PBEsol gives rock-salt SrS in Fm-3m, no. 225 a Hill shear modulus of 34.59 GPa, a Young's modulus E in the Hill approximation of 85.28 GPa, a second-order elastic constant C11 of 122.9 GPa, a second-order elastic constant C12 of 18.36 GPa and a second-order elastic constant C44 of 26.09 GPa.
PET-OMAD-S (machine-learned potential) gives α-Sn a Hill shear modulus of 18.45 GPa, a Young's modulus E in the Hill approximation of 48.26 GPa, a second-order elastic constant C11 of 57.79 GPa, a second-order elastic constant C12 of 33.83 GPa, a second-order elastic constant C44 of 24.65 GPa and a Hill-averaged Poisson ratio of 0.308. In the lab, Sn (Fd-3m) shows a C11 of 69 GPa (inelastic neutron scattering), a C12 of 29.3 GPa (gray tin, 300 K) and a C44 of 36.2 GPa (inelastic neutron scattering). In the lab, Sn (I41/amd) shows a Young's modulus of 49.9 GPa (cast) and a Poisson's ratio of 0.33 (293 K, annealed). In the lab, Sn (β, I41/amd) shows a shear modulus of 18.4 GPa (293 K).
PET-OMAD-S (machine-learned potential) predicts that L12 ScPt3 has a Hill shear modulus of 95.74 GPa, a Young's modulus E in the Hill approximation of 247.9 GPa, a second-order elastic constant C11 of 294.7 GPa, a second-order elastic constant C12 of 154.1 GPa, a second-order elastic constant C44 of 117.7 GPa and a Hill-averaged Poisson ratio of 0.294.
PET-OMAD-S (machine-learned potential) predicts that BaGaGeH in P3m1, no. 156 has a Hill shear modulus of 30.54 GPa, a Young's modulus E in the Hill approximation of 74.86 GPa, a second-order elastic constant C11 of 104.5 GPa, a second-order elastic constant C12 of 28.18 GPa, a second-order elastic constant C13 of 26.23 GPa and a second-order elastic constant C33 of 56.67 GPa.
PBEsol gives B2NP in P-4m2, no. 115 a Hill shear modulus of 214.7 GPa, a Young's modulus E in the Hill approximation of 492.2 GPa, a second-order elastic constant C11 of 515.9 GPa, a second-order elastic constant C12 of 40.21 GPa and a second-order elastic constant C13 of 118.7 GPa.
PBEsol gives YAlN2 in P3m1, no. 156 ((0001) plane strained biaxially by +1%) a Hill shear modulus of 43.68 GPa, a Young's modulus E in the Hill approximation of 118.2 GPa, a second-order elastic constant C11 of 194.2 GPa, a second-order elastic constant C12 of 91.86 GPa and a second-order elastic constant C13 of 111.9 GPa.
PET-OMAD-S (machine-learned potential) gives B2 ScRh a Hill shear modulus of 50.32 GPa, a Young's modulus E in the Hill approximation of 134.7 GPa, a second-order elastic constant C11 of 193.7 GPa, a second-order elastic constant C12 of 112.2 GPa, a second-order elastic constant C44 of 57.92 GPa and a Hill-averaged Poisson ratio of 0.339.
AM05 predicts that BaMg2Sb2 in P-3m1, no. 164 has a Hill shear modulus of 26.04 GPa, a Young's modulus E in the Hill approximation of 64.18 GPa, a second-order elastic constant C11 of 75.25 GPa, a second-order elastic constant C12 of 23.88 GPa and a second-order elastic constant C13 of 22.88 GPa.
MACE-MPA-0 (machine-learned potential) gives TiTaCN in P4/mmm, no. 123 a Hill shear modulus of 177.5 GPa, a Young's modulus E in the Hill approximation of 446.8 GPa, a second-order elastic constant C11 of 566.7 GPa, a second-order elastic constant C12 of 250.0 GPa, a second-order elastic constant C13 of 131.5 GPa and a second-order elastic constant C33 of 622.2 GPa.
PBEsol gives bromargyrite (AgBr) a Hill shear modulus of 10.59 GPa, a Young's modulus E in the Hill approximation of 29.77 GPa, a second-order elastic constant C11 of 78.28 GPa, a second-order elastic constant C12 of 39.72 GPa and a second-order elastic constant C44 of 6.93 GPa. When AgBr (Fm-3m) is measured, the shear modulus is 8.7 GPa (treated as isotropic solid), the Young's modulus is 25.3 GPa, the C11 is 56.3 GPa (cubic, single crystal, 298 K), the C12 is 32.8 GPa (cubic, single crystal, 298 K) and the C44 is 7.2 GPa (bromyrite, single crystal, 299 K).
PBEsol gives perovskite CsCdF3 a Hill shear modulus of 25.86 GPa, a Young's modulus E in the Hill approximation of 68.16 GPa, a second-order elastic constant C11 of 110.7 GPa, a second-order elastic constant C12 of 38.24 GPa and a second-order elastic constant C44 of 20.57 GPa. Measurements on it find a shear modulus of 28.5 GPa (single crystal), a C11 of 107.8 GPa (elastic wave velocities), a C12 of 40.5 GPa (elastic wave velocities) and a C44 of 25 GPa (elastic wave velocities).
PBEsol gives α-CuGaO2 (external pressure of 15 GPa) a Hill shear modulus of 59.37 GPa, a Young's modulus E in the Hill approximation of 164.0 GPa, a second-order elastic constant C11 of 320.0 GPa, a second-order elastic constant C12 of 131.3 GPa and a second-order elastic constant C13 of 160.0 GPa.
PBEsol predicts that zinc-blende GaSb (external pressure of 1 GPa) has a Hill shear modulus of 32.38 GPa, a Young's modulus E in the Hill approximation of 81.70 GPa, a second-order elastic constant C11 of 87.00 GPa, a second-order elastic constant C12 of 42.17 GPa and a second-order elastic constant C44 of 41.44 GPa. Experiment gives GaSb (F-43m) at ambient pressure a shear modulus of 34.2 GPa (isotropic average of measured elastic constants), a C11 of 88.39 GPa (single crystal, 298 K) and a C44 of 43.16 GPa (single crystal, 298 K). Experiment gives GaSb (ZnS type, F-43m) at ambient pressure a C12 of 40.4 GPa (single crystal, adiabatic). Experiment gives GaSb (zincblende, F-43m) at ambient pressure a Young's modulus of 88 GPa (isotropic polycrystal average).
PBEsol predicts that O3-NaScO2 in R-3m, no. 166 has a Hill shear modulus of 75.37 GPa, a Young's modulus E in the Hill approximation of 184.3 GPa, a second-order elastic constant C11 of 276.1 GPa, a second-order elastic constant C12 of 70.04 GPa and a second-order elastic constant C13 of 40.46 GPa.
PBEsol predicts that ordered ZnS0.5Te0.5 in P3m1, no. 156 has a Hill shear modulus of 26.91 GPa, a Young's modulus E in the Hill approximation of 70.22 GPa, a second-order elastic constant C11 of 97.09 GPa, a second-order elastic constant C12 of 42.92 GPa and a second-order elastic constant C13 of 34.83 GPa.
PET-OMAD-S (machine-learned potential) predicts that BaSr2Al3Ge3H3 in R3 has a Hill shear modulus of 36.11 GPa, a Young's modulus E in the Hill approximation of 87.10 GPa, a max. Γ phonon freq. (computed cell) of 1211 cm-1, an energy of mixing ΔE_mix (reference states: BaAlGeH and SrAlGeH, both in space group P3m1) of 2.070 meV per atom, a Hill-averaged Poisson ratio of 0.206 and a polycrystalline longitudinal elastic wave velocity vl of 4.721 km s⁻¹.
PBEsol gives GaAlN2 in R3m (-0.5% uniaxial strain along [1-100]) a Hill shear modulus of 111.2 GPa, a Young's modulus E in the Hill approximation of 280.9 GPa, a strain energy of 0.283 meV per atom, a uniaxial stress (+ tensile, − compressive) of -1.448 GPa and a Hill-averaged Poisson ratio of 0.263.
PBEsol gives Ca3Pb in Pm-3m, no. 221 a Hill shear modulus of 25.60 GPa, a Young's modulus E in the Hill approximation of 59.36 GPa, a max. Γ phonon freq. (computed cell) of 215.6 cm-1, a Hill-averaged Poisson ratio of 0.160, a polycrystalline longitudinal elastic wave velocity vl of 3.805 km s⁻¹ and a transverse sound velocity vt of the polycrystalline aggregate of 2.422 km s⁻¹.
PBEsol gives CsCl in R-3m, no. 166 a Hill shear modulus of 10.94 GPa, a Young's modulus E in the Hill approximation of 27.48 GPa, a Hill-averaged Poisson ratio of 0.255, a polycrystalline longitudinal elastic wave velocity vl of 2.835 km s⁻¹, a transverse sound velocity vt of the polycrystalline aggregate of 1.625 km s⁻¹ and a Debye temperature from elastic constants of 166.4 K. Measurements on CsCl (CsCl structure, Pm-3m) find a shear modulus of 9.91 GPa (polycrystal, 298 K, Voigt-Reuss-Hill average of single-crystal constants, from single-crystal elastic constants) and a Debye temperature of 174 K (calorimetric, near 0 K, low-temperature specific heat). Measurements on CsCl (CsCl type, Pm-3m) find a longitudinal speed of sound of 2.809 km/s (298 K, Hill average from single-crystal constants, ultrasonic pulse) and a transverse speed of sound of 1.576 km/s (293 K, Hill average from single-crystal constants, ultrasonic pulse). Measurements on CsCl (cubic, Pm-3m) find a Young's modulus of 25 GPa (polycrystal, 293 K) and a Poisson's ratio of 0.27 (polycrystal, 293 K).
CHGNet 0.3.0 (machine-learned potential) predicts that K2NaScF6 in Fm-3m, no. 225 (with the lattice vectors of K2NaAlF6) has a Hill shear modulus of 31.55 GPa, a Young's modulus E in the Hill approximation of 83.62 GPa, a second-order elastic constant C11 of 146.2 GPa, a second-order elastic constant C12 of 46.58 GPa, a second-order elastic constant C44 of 23.04 GPa and a Hill-averaged Poisson ratio of 0.325.
PET-OMAD-S (machine-learned potential) predicts that WMoSi4 in P4/mmm has a Hill shear modulus of 163.6 GPa, a Young's modulus E in the Hill approximation of 388.8 GPa, a second-order elastic constant C11 of 381.7 GPa, a second-order elastic constant C12 of 115.1 GPa, a second-order elastic constant C13 of 96.95 GPa and a second-order elastic constant C33 of 495.6 GPa.
PET-OMAD-S (machine-learned potential) predicts that ordered GaSb0.75P0.25 in P-43m, no. 215 has a Hill shear modulus of 29.93 GPa, a Young's modulus E in the Hill approximation of 75.83 GPa, a max. Γ phonon freq. (computed cell) of 305.5 cm-1, an energy of mixing ΔE_mix (reference states: GaSb and GaP, both in space group F-43m) of 39.17 meV per atom, a Hill-averaged Poisson ratio of 0.267 and a Vickers hardness predicted by an empirical model of 4.519 GPa.
PBEsol predicts that antifluorite Na2S ((001) plane strained biaxially by -1%) has a Hill shear modulus of 18.69 GPa, a Young's modulus E in the Hill approximation of 46.83 GPa, a strain energy of 1.093 meV per atom, an average in-plane stress (tensile positive) of -0.638 GPa and a Hill-averaged Poisson ratio of 0.253.
PBEsol predicts that cubic antiperovskite K3OI has a Hill shear modulus of 14.25 GPa, a Young's modulus E in the Hill approximation of 34.89 GPa, a second-order elastic constant C11 of 44.05 GPa, a second-order elastic constant C12 of 9.59 GPa and a second-order elastic constant C44 of 12.55 GPa.
PET-OMAD-S (machine-learned potential) predicts that L12 TaRh3 in Pm-3m, no. 221 has a Hill shear modulus of 151.4 GPa, a Young's modulus E in the Hill approximation of 382.2 GPa, a second-order elastic constant C11 of 416.7 GPa, a second-order elastic constant C12 of 193.8 GPa, a second-order elastic constant C44 of 185.8 GPa and a max. Γ phonon freq. (computed cell) of 246.5 cm-1.
PET-OMAD-S (machine-learned potential) gives γ-MgAgSb a Hill shear modulus of 15.25 GPa, a Young's modulus E in the Hill approximation of 42.26 GPa, a second-order elastic constant C11 of 69.17 GPa, a second-order elastic constant C12 of 58.21 GPa, a second-order elastic constant C44 of 29.32 GPa and a Hill-averaged Poisson ratio of 0.386. When MgAgSb (I-4c2) is measured, the Young's modulus is 55 GPa (polycrystal, nanostructure, indentation).
PBEsol predicts that GaBP2 in P3m1, no. 156 ((0001) plane strained biaxially by -2%) has a Hill shear modulus of 80.51 GPa, a Young's modulus E in the Hill approximation of 198.9 GPa, a second-order elastic constant C11 of 229.0 GPa, a second-order elastic constant C12 of 69.93 GPa, a second-order elastic constant C13 of 53.12 GPa and a second-order elastic constant C33 of 324.8 GPa.
PET-OMAD-S (machine-learned potential) gives HfAu2In in Fm-3m, no. 225 a Hill shear modulus of 26.43 GPa, a Young's modulus E in the Hill approximation of 74.51 GPa, a second-order elastic constant C11 of 149.3 GPa, a second-order elastic constant C12 of 131.7 GPa, a second-order elastic constant C44 of 52.88 GPa and a Hill-averaged Poisson ratio of 0.410.
PBEsol gives CaMgS2 in P4/mmm, no. 123 a Hill shear modulus of 45.61 GPa, a Young's modulus E in the Hill approximation of 111.8 GPa, a max. Γ phonon freq. (computed cell) of 321.4 cm-1, an energy of mixing ΔE_mix (reference states: CaS and MgS, both in space group Fm-3m) of 71.12 meV per atom, a Hill-averaged Poisson ratio of 0.226 and a polycrystalline longitudinal elastic wave velocity vl of 6.970 km s⁻¹.
PET-OMAD-S (machine-learned potential) predicts that NaCl-type BaO has a Hill shear modulus of 38.11 GPa, a Young's modulus E in the Hill approximation of 97.32 GPa, a second-order elastic constant C11 of 132.6 GPa, a second-order elastic constant C12 of 42.67 GPa, a second-order elastic constant C44 of 34.13 GPa and a max. Γ phonon freq. (computed cell) of 166.1 cm-1. Measurements on BaO (Fm-3m) find a shear modulus of 36.7 GPa, a C11 of 125.7 GPa (single crystal, 293 K, ultrasonic), a C12 of 48.1 GPa (single crystal, 293 K, ultrasonic) and a C44 of 33.68 GPa (rock salt, 298 K).
PBEsol predicts that ordered Ge0.25Si0.75 in P3m1, no. 156 (uniaxially strained by -0.5% along [0001]) has a Hill shear modulus of 59.03 GPa, a Young's modulus E in the Hill approximation of 145.0 GPa, a second-order elastic constant C11 of 177.9 GPa, a second-order elastic constant C12 of 50.50 GPa and a second-order elastic constant C13 of 34.60 GPa.
PBE+D3(BJ) gives Janus SnSSe in P3m1, no. 156 ((0001) plane strained biaxially by +1%) a Hill shear modulus of 20.97 GPa, a Young's modulus E in the Hill approximation of 52.24 GPa, a second-order elastic constant C11 of 106.7 GPa, a second-order elastic constant C12 of 28.71 GPa and a second-order elastic constant C13 of 16.74 GPa.